First-principles data

TiPb2O4 [P42/mbc, No. 135] by HSE06 hybrid DFT => calculated band gap 2.70 eV
CrAcS3 [Pnma, No. 62] by HSE06 hybrid DFT => calculated band gap 2.01 eV
BePO2N [Cc, No. 9] by GW (G0W0 from r²SCAN) => calculated band gap 9.24 eV
CdCu2GeO4 [P2/m, No. 10] by HSE06+D3 => calculated band gap 1.87 eV
PtOs3SrSb12 [R-3, No. 148] by HSE06 hybrid DFT => calculated band gap 0.58 eV
Nb2V4O9 [P-3c1] by r²SCANh => calculated band gap 1.48 eV
TaAlMg2O6 [R3, No. 146] by HSE06 hybrid DFT => calculated band gap 6.16 eV
double perovskite lanthanum zinc titanate by HSE06 hybrid DFT => calculated band gap 4.75 eV; vs observed: band gap = 3.9 eV (powder, diffuse reflectance)
Al3MgB8 [P6/mmm, No. 191] by r2SCAN meta-GGA => calculated band gap 0.00 eV
strontium metaborate [C2, No. 5] by HSE06 hybrid DFT => calculated band gap 6.85 eV
Ga2MoO6 [P42/mnm] by DD-r²SCANH with spin-orbit coupling => calculated band gap 2.34 eV
2H-WTe2 [P63/mmc] by G0W0 with spin-orbit coupling => calculated band gap 1.06 eV; vs observed: WTe2 (Pmn21): band gap = 0.07 eV (nanostructure, 1 layer, micro-focus laser ARPES at 30-40 K)
ReRb3O5 [P21/c, No. 14] by r²SCAN0 => calculated band gap 5.26 eV
Ga2LaN3 [Cmc21, No. 36] by TASK => calculated band gap 2.78 eV
Al3Au4 [Im-3m, No. 229] by DFT (PBEsol) => calculated band gap 0.00 eV
ReKN2 [P63/mmc, No. 194] by HSE06 hybrid DFT => calculated band gap 0.30 eV
Mo3Zn2O8 [P63mc, No. 186] by r²SCAN+U => calculated band gap 2.41 eV; vs observed: band gap = 1.75 eV (polar hexagonal A2Mo3O8 (kamiokite type), single crystal, optical transmittance)
HfW2O8 [P2] by r2SCAN meta-GGA => calculated band gap 3.43 eV
SnSrO2 [C2/c, No. 15] by TASK => calculated band gap 2.46 eV
GeC3F [P-3m1, No. 164] by r2SCAN meta-GGA => calculated band gap 0.00 eV
half-Heusler InLiSi by r2SCAN meta-GGA => calculated band gap 0.40 eV
GaBeBO4 [I212121, No. 24] by HSE06 hybrid DFT => calculated band gap 6.33 eV
Na3Ba2NbP4 [Cmc21] by HSE06 hybrid DFT => calculated band gap 1.64 eV
β-Zn2P2O7 [C2/m] by HSE06 hybrid DFT => calculated band gap 5.89 eV
Ag2S3 [Fdd2, No. 43] by DD-r²SCANH with spin-orbit coupling => calculated band gap 1.88 eV
Ca3In2Si3O12 [Ia-3d] by G0W0 with spin-orbit coupling => calculated band gap 6.74 eV
BaDyAuSe3 [Cmcm] by HSE06 hybrid DFT (remark: 4f levels left out) => calculated band gap 1.90 eV
PbSr2 [P-62m, No. 189] by HSE06 hybrid DFT => calculated band gap 0.00 eV
Bi2O3 [Cmce] by HSE06 hybrid DFT => calculated band gap 2.72 eV; vs observed: Bi2O3 (tetragonal): band gap = 2.78 eV
rubidium germanium iodide [Pna21, No. 33] by r²SCAN+rVV10 => calculated band gap 1.63 eV
Sc4Mo5C9 [P-6m2] by r2SCAN meta-GGA => calculated band gap 0.00 eV
WIn2N4 [I-42d, No. 122] by HSE06 hybrid DFT => calculated band gap 2.94 eV